Simulation summary

Ti2Ru3In [P4/mmm] was studied in r2SCAN, where its ρph(300 K) in the ab plane equals 11.01 uOhm cm, its c-axis electron-phonon resistivity at 300 K equals 14.89 uOhm cm, its EPC constant λ equals 0.215 and its mean free path le of conduction electrons at 300 K equals 13.52 nm. Within r2SCAN, TaAgGe2 [P4/nmm] is found to have a ρph(300 K) in the ab plane of 43.23 uOhm cm, a c-axis electron-phonon resistivity at 300 K of 81.22 uOhm cm, an EPC constant λ of 0.321 and a mean free path le of conduction electrons at 300 K of 7.441 nm. Mg5Si [P-62m] was studied in PBEsol (remark: doubtful: two programs disagree under PBEsol), where its ρph(300 K) in the ab plane equals 16.03 uOhm cm, its c-axis electron-phonon resistivity at 300 K equals 14.27 uOhm cm and its EPC constant λ equals 0.505. Within r2SCAN, YPtInAl4 [P4/mmm] is found to have a ρph(300 K) in the ab plane of 14.23 uOhm cm, a c-axis electron-phonon resistivity at 300 K of 36.54 uOhm cm, an EPC constant λ of 0.384 and a mean free path le of conduction electrons at 300 K of 9.262 nm. Within r2SCAN, AlB2-type TiB2 [P6/mmm] (remark: doubtful: two programs disagree under PBEsol) is found to have a ρph(300 K) in the ab plane of 6.269 uOhm cm and a c-axis electron-phonon resistivity at 300 K of 7.919 uOhm cm. Measurements on it find a resistivity of 6.6 μΩ cm (single crystal, 298 K, four-point ac impedance) and a resistivity of 6.5 μΩ cm (single crystal, along c, 293 K). MgNi2In [P63/mmc] was studied in r2SCAN, where its ρph(300 K) in the ab plane equals 12.33 uOhm cm, its c-axis electron-phonon resistivity at 300 K equals 10.68 uOhm cm, its EPC constant λ equals 0.347 and its mean free path le of conduction electrons at 300 K equals 8.995 nm. Within PBEsol, D022 VNi3 [I4/mmm] is found to have a ρph(300 K) in the ab plane of 14.12 uOhm cm, a c-axis electron-phonon resistivity at 300 K of 13.48 uOhm cm, an EPC constant λ of 0.189 and a mean free path le of conduction electrons at 300 K of 9.279 nm. Within r2SCAN, TaAg3Zn2 [P4/mmm] is found to have a ρph(300 K) in the ab plane of 9.243 uOhm cm, a c-axis electron-phonon resistivity at 300 K of 19.29 uOhm cm, an EPC constant λ of 0.416 and a mean free path le of conduction electrons at 300 K of 10.06 nm. Within PBEsol, Ca4AuGa [P4/mmm] is found to have a ρph(300 K) in the ab plane of 21.66 uOhm cm, a c-axis electron-phonon resistivity at 300 K of 21.11 uOhm cm, an EPC constant λ of 0.315 and a mean free path le of conduction electrons at 300 K of 11.49 nm. Within PBEsol, AuPd3 [I4/mmm] (on the lattice of AuCu3) is found to have a ρph(300 K) in the ab plane of 4.509 uOhm cm, a c-axis electron-phonon resistivity at 300 K of 6.284 uOhm cm, an EPC constant λ of 0.175 and a mean free path le of conduction electrons at 300 K of 19.23 nm. Within r2SCAN, VAgGa [P4/nmm] is found to have a ρph(300 K) in the ab plane of 13.58 uOhm cm, a c-axis electron-phonon resistivity at 300 K of 146.4 uOhm cm, an EPC constant λ of 0.357 and a mean free path le of conduction electrons at 300 K of 7.982 nm. BaAuZn2 [R3m] was studied in r2SCAN, where its ρph(300 K) in the ab plane equals 24.29 uOhm cm, its c-axis electron-phonon resistivity at 300 K equals 108.3 uOhm cm, its EPC constant λ equals 0.669 and its mean free path le of conduction electrons at 300 K equals 4.960 nm. Within PBEsol, AlB2 (aluminum diboride) [P6/mmm] is found to have a ρph(300 K) in the ab plane of 3.833 uOhm cm, a c-axis electron-phonon resistivity at 300 K of 3.315 uOhm cm, an EPC constant λ of 0.428 and a mean free path le of conduction electrons at 300 K of 28.75 nm. Within r2SCAN, SrRuIrAs2 [I-4m2] is found to have a ρph(300 K) in the ab plane of 43.63 uOhm cm, a c-axis electron-phonon resistivity at 300 K of 81.25 uOhm cm, an EPC constant λ of 0.478 and a mean free path le of conduction electrons at 300 K of 4.566 nm. Ti6CSb [R-3] was studied in PBEsol (remark: doubtful), where its ρph(300 K) in the ab plane equals 74.02 uOhm cm, its c-axis electron-phonon resistivity at 300 K equals 70.03 uOhm cm, its EPC constant λ equals 0.285 and its mean free path le of conduction electrons at 300 K equals 3.450 nm. Within r2SCAN, PdNiCuAl [I-4m2] is found to have a ρph(300 K) in the ab plane of 5.772 uOhm cm, a c-axis electron-phonon resistivity at 300 K of 2.845 uOhm cm, an EPC constant λ of 0.154 and a mean free path le of conduction electrons at 300 K of 25.87 nm.